crystal  space group  system  method  remark  result  experimental value
cubic calcium hexafluorozirconate  Fm-3m, no. 225  (001) biaxial strain, ε = +0.8%  rMS-RPBEl  -  energy relative to the unstrained structure 0.680 meV atom⁻¹; avg. in-plane stress (+ = tension) 1.067 GPa  -
Na5Ga2  R-3m, no. 166  -  BEEF-vdW  -  mean atomic volume 27.2 Å3/atom  -
MgScNS  P4/mmm  -  WC  -  directional harmonic mean hole mass ⟨1/mh*⟩⁻¹ 0.325 mₑ  -
Mg6Ir2Rh  P-3m1, no. 164  -  SCAN+rVV10  -  calculated energy gap 0.00 eV  -
ZrNb  P4/nmm  -  HSE06 hybrid DFT  -  ΔHf 0.07 eV atom⁻¹  -
Hg2SnGeP4  I-4  -  DFT (PBEsol)  -  lowest zone-center optical phonon frequency (negative if imaginary) 37.81 cm^-1  -
LaFeRhSi2  F222, no. 22  -  r2SCAN meta-GGA  -  near-Fermi-level density of states (DOS, window half-width ≈ 0.4 eV) 0.497 states/eV per atom  -
HfW2N  Cmmm, no. 65  -  HSE06 hybrid DFT  -  ΔHf -0.28 eV atom⁻¹  -
IrCuZnSn  I-4m2, no. 119  -  DFT (PBEsol)  -  near-Fermi-level density of states (DOS, window half-width ≈ 0.2 eV) 0.393 states/eV per atom; average Fermi velocity 4.609 10⁵ m/s; Hill shear modulus 60.15 GPa; polycrystalline Young's modulus (Hill) 161.5 GPa; c11 220.5 GPa; c12 143.8 GPa  -
Cu3NiAl8  Pm-3m, no. 221  -  r2SCAN meta-GGA  doubtful  near-Fermi-level density of states (DOS, window half-width ≈ 0.4 eV) 0.270 states/eV per atom  -
BaSr2La3N3O3  Cm  -  r2SCAN meta-GGA  doubtful  electron effective mass m* 0.73 mₑ  -
Nb3SeTe8  C2/m  -  r2SCAN+D3(BJ)  -  average Te-site bond length (3 nearest neighbors) 2.817 Å  -
Ba2LaRuO6  R-3, no. 148  uniaxial [0001] strain of -1%  DFT (PBEsol)  not the ground state  mean atomic volume 15.3 Å3/atom  unstrained Ba2LaRuO6 (P-1): volume 15.59 Å³/atom (diffraction)
hexagonal diamond silicon  -  biaxially strained by +2% in the (11-20) plane, cell otherwise fixed  QSGW  -  calculated direct gap Eg,dir 1.721 eV  unstrained Si (phase not stated): smallest direct gap 3.4 eV (4 K)
Ti4RuPd  P4/mmm, no. 123  (001) biaxial strain, ε = -1%  HSE06 hybrid DFT  -  calculated energy gap 0.00 eV  -
Ir2ZnGe  Fm-3m, no. 225  -  MACE-MPA-0 (machine-learned potential)  -  mean atomic volume 14.0 Å3/atom  -
Sr2Zn2OSe2F2  I4/mmm, no. 139  -  sX-LDA  -  calculated direct gap Eg,dir 3.268 eV  -
Sc2Ni2Si  Immm, no. 71  (001) biaxial strain, ε = -2.25%  r2SCAN meta-GGA  -  lowest zone-center optical phonon frequency (negative if imaginary) 161.2 cm^-1  -
FeCoSi2  P4/mmm, no. 123  -  HSE06 hybrid DFT  -  ΔHf -0.13 eV atom⁻¹  -
Zr2Au  I4/mcm, no. 140  -  DFT-LDA  doubtful: it includes the strain energy of another functional's geometry  ΔHf -0.37 eV atom⁻¹  -
ScAl3N4  R3m, no. 160  -  LDA (VWN)  -  calculated direct gap Eg,dir 3.173 eV  -
ZnPI  Cmcm  -  HSE06+D3(BJ)  doubtful  calculated energy gap 0.21 eV  -
CdInGaSnAs4  I-4, no. 82  -  r2SCAN+D3(BJ)  doubtful: it includes the strain energy of another functional's geometry  ΔHf -0.29 eV atom⁻¹  -
CaMg2La  Fm-3m, no. 225  -  PET-OMAD-S (machine-learned potential)  -  bulk elastic modulus 30 GPa  -
SrHfV2O8  C2/m  -  HSE06 hybrid DFT  -  average nearest-neighbor distance around V (CN = 4) 1.700 Å  -
YCuS2  P-421m, no. 113  -  HSE06 hybrid DFT  -  mean atomic volume 20.6 Å3/atom  YCuS2 (Pnma): volume 21.06 Å³/atom (diffraction)
Gd2CoIr5Pt4  Immm, no. 71  -  MACE-MPA-0 (machine-learned potential)  -  bulk elastic modulus 202 GPa  -
In3Ga2AsSb4  R3m  -2.25% uniaxial strain along [0001], other dimensions held  SOGGA  -  calculated energy gap 0.00 eV  -
CaSr3S4  Cmmm  -  DFT (PBEsol)  -  mean atomic volume 25.5 Å3/atom  -
Sc6In2O  Fm-3m  -  HSE06 hybrid DFT  -  near-Fermi-level density of states (DOS, window half-width ≈ 0.2 eV) 0.794 states/eV per atom  -
LaAlSe2  Pmn21  -  r2SCAN meta-GGA  without LO-TO splitting  maximum zone-center phonon frequency (no LO-TO splitting) 346 cm^-1  -
NaAgS  P4/nmm, no. 129  -  DFT (PBEsol)  -  bulk elastic modulus 48 GPa  -